Calculated properties

tetragonal Ge₃Ni₁₂Te₂ in I-4m2 by r²SCAN+rVV10 → volume 13.0 Å³/atom
monoclinic ordered Hf₀.₂₅Zr₀.₇₅SnO₃ in Pc by r²SCAN → G-modulus 29 GPa, elastic modulus 70 GPa
monoclinic indium tantalum oxide InTaO₃(001) surface in C2/m by r²SCAN → surface energy per unit area 0.18 J/m²
trigonal cesium copper antimonide Cs₂Cu₇Sb₂ in P321 by vdW-DF3-opt2 → ΔHf -0.03 eV atom⁻¹
tetragonal intermetallic Fe₇Co₁₁ in P4/mmm by r²SCAN → magnetic moment 2.25 μB per atom
orthorhombic RuSTe in Pmn2₁ by r²SCAN+rVV10 → ΔHf -0.47 eV atom⁻¹
orthorhombic B₂F₂H₈Hf in Fmm2 by r²SCAN+rVV10 → magnetic moment 0.00 μB per atom
Sr2PdAu in Amm2 by r²SCAN → D_calc 7.01 g/cm3, E_hull (compound itself excluded from the hull) -12 meV per atom, cohesive energy 3.51 eV atom⁻¹, total DOS at the Fermi energy 0.40 per eV per atom
delafossite AgAlO2 in R-3m by HSE06 → theoretical energy gap 2.83 eV [expt.: optical gap = 3.6 eV (powder, diffuse reflectance)]
tetragonal ordered In₀.₅Ga₀.₅P in I-42d by r²SCAN → D_calc 4.48 g/cm3, E_hull (compound itself excluded from the hull) 22 meV per atom, cohesive energy 3.43 eV atom⁻¹
triclinic CuHg₂Mg₈MoTe₁₂ in P1 by r²SCAN+rVV10 → G-modulus 12 GPa, elastic modulus 33 GPa
ZnZrF6 in R-3 by r²SCAN → D_calc 3.83 g/cm3, E_hull (compound itself excluded from the hull) 15 meV per atom, cohesive energy 5.04 eV atom⁻¹